SOGGA gives In4PSb3 in I-42m a Hill-averaged shear modulus GH of 22.58 GPa, a polycrystalline Young's modulus (Hill) of 58.76 GPa, a C11 of 69.52 GPa, a C12 of 39.06 GPa, a C13 of 39.27 GPa and a C33 of 68.57 GPa.
TASK predicts that Nb3W6Ta2Mo intermetallic in Immm (under an applied pressure of 1.5 GPa) has a calculated Eg of 0.0 eV.
DFT-LDA gives C4H12I2CuN20 in P4nc a maximum local spin moment of 0.565 Bohr magnetons.
GGA-PBEsol gives RhCo2 intermetallic in Fd-3m a minimum optical phonon frequency ω_min at the Γ point (imaginary modes negative) of 110.2 cm^-1.
MS2 gives KGaSe2 in I-42d an average electron effective mass of 0.33 m_0.
r2SCAN+rVV10 gives C10H12As2 in P-1 (remark: doubtful: it includes the strain energy of another functional's geometry) a formation enthalpy of 0.0 eV per atom.
HSE predicts that HfNbSi2C4 in P3m1 has a calculated Eg of 0.0 eV.
LC-ωPBE predicts that rhombohedral Al4C3 in R-3m (+1.2% shear strain between [1-100] and [11-20]) has a calculated minimum vertical band gap of 8.020 eV.
vdW-DF-C09 predicts that VS3 (vanadium sulfide) in Cmcm (remark: not the ground state; doubtful: a missing or small moment may come from starting with too little spin, or none) has a density of states within about 0.2 eV of the Fermi energy of 0.545 states/eV per atom.
DFT-LDA predicts that SnGe (tin germanide) in Amm2 has a volume of 22 Å^3/atom.
HSE predicts that Cu2HgZrS2Te2 in C2 (uniaxially strained by -0.75% along [001]) has a distance from S to its farthest first-shell neighbor of 2.645 angstrom and a strain averaged over the two transverse directions of 0.311 %.
GGA-PBEsol gives AuAlTi2O6 (gold aluminum titanium oxide) in P4/mmm (remark: without LO-TO splitting) a highest phonon wavenumber at q = 0 (without LO–TO splitting) of 893 cm^-1.
DFT-LDA gives K2HgSnS4 (potassium mercury tin sulfide) in C2 a directional harmonic mean hole mass ⟨1/mh*⟩⁻¹ of 2.259 m_0.
r2SCAN-L predicts that 1T-palladium diselenide has a reflectivity at 589 nm of 68.95 %, a n at 589 nm of 2.711, an optical constant k at λ = 589 nm of 4.599, a n at 193 nm of 1.679 and an optical constant k at λ = 193 nm of 0.772.
GW (G0W0@PBE) predicts that rock-salt RbF in Fm-3m (+2% uniaxial strain along [001]) has a calculated Eg of 9.0 eV. Measurements on unstrained RbF (Fm-3m) find a band gap of 10.3 eV.
MACE-MPA-0 (machine-learned potential) gives MnCoF6 (manganese cobalt fluoride) in R-3 (remark: not the ground state) a minimum optical phonon frequency ω_min at the Γ point (imaginary modes negative) of 92.63 cm^-1.
AM05+U+SOC gives cesium manganese tribromide (CsMnBr3) in P6_3/mmc ((0001) plane strained biaxially by -2%) (remark: not the ground state) a calculated Eg of 2.8 eV.
PBEsol0 gives NaInGa4Se8 (sodium indium gallium selenide) in P-42m a calculated Eg of 2.1 eV.
GGA-PBEsol gives chalcopyrite AgAlSe2 in I-42d (+0.5% biaxial strain in the (001) plane) an E_strain of 0.199 meV/atom and a half-trace of the in-plane stress tensor (compression negative) of 0.273 GPa.
HSE predicts that RbKZnTe (rubidium potassium zinc telluride) in F-43m has a calculated minimum vertical band gap of 2.280 eV, a directional harmonic mean hole mass ⟨1/mh*⟩⁻¹ of 0.556 m_0, a Hill-averaged shear modulus GH of 8.34 GPa, a polycrystalline Young's modulus (Hill) of 20.83 GPa, a C11 of 21.80 GPa and a C12 of 9.82 GPa.
HSE predicts that CrMg6 intermetallic in Fm-3m (remark: not the ground state) has a formation enthalpy of 0.2 eV per atom.
GGA-PBEsol predicts that Pb5Se5O in C2/m has a formation enthalpy of -0.4 eV per atom.
vdW-DF2 predicts that CrSiO3 in Pmma (spin-parallel state) has a magnetic moment of 0.8 μB/atom.
r²SCAN predicts that Ir7Al3 intermetallic in C2/m ((010) plane strained biaxially by +2%) has a lattice strain perpendicular to the (010) planes of -2.056 %.
MS-PBEl gives Cr3Ga intermetallic in Pm-3n a formation enthalpy of 0.1 eV per atom. In experiments on it, the formation enthalpy is -47.2 kJ/mol (powder, 298 K, direct synthesis calorimetry).
PBEsol+SOC gives HgMnSeTe in P-4m2 (remark: not the ground state) a magnetic moment of 1.2 μB/atom.
rVV10 predicts that C10HgMn2O10 in P-1 (biaxially strained by +4.5% in the (010) plane, cell otherwise fixed) has a calculated minimum vertical band gap of 2.540 eV.
HSE predicts that Li7Ag2 intermetallic in P-31m has a calculated Eg of 0.0 eV.
GGA-PBEsol gives CaCdPH in R-3m (in the CaZnPH lattice) a mean distance to the closest neighbouring atom of 2.189 angstrom and an average Cd-site bond length (first coordination sphere) of 1.862 angstrom.
GGA-PBEsol gives niobium monocarbide (NbC) in P-6m2 a density of states within about 0.2 eV of the Fermi energy of 0.813 states/eV per atom and an average Fermi velocity of 3.684 10⁵ m/s.
N12 gives PtPdNi2 intermetallic in R-3m (ferromagnetic) a magnetic moment of 0.4 μB/atom.
GGA-PBEsol predicts that Sb4SSe5 in C2/m has a volume of 27 Å^3/atom.